Heusler Fe2CrGa: calculated and measured properties

Volume: measured: 12.35 Å³/atom (diffraction) | calculated: DFT (r2SCAN) 12.21 Å³/atom; DFT-PBEsol 11.04 Å³/atom; PET-OMat-S (machine-learned potential) 11.42 Å³/atom; AM05 10.97 Å³/atom; r2SCAN-L 11.28 Å³/atom
Net moment: measured: 0.65 μB (saturation moment per atom, L2_1) | calculated: AM05 0.251 μB/atom; DFT-PBEsol 0.25 μB/atom; r2SCAN-L 0.252 μB/atom; DFT (r2SCAN) 0 μB/atom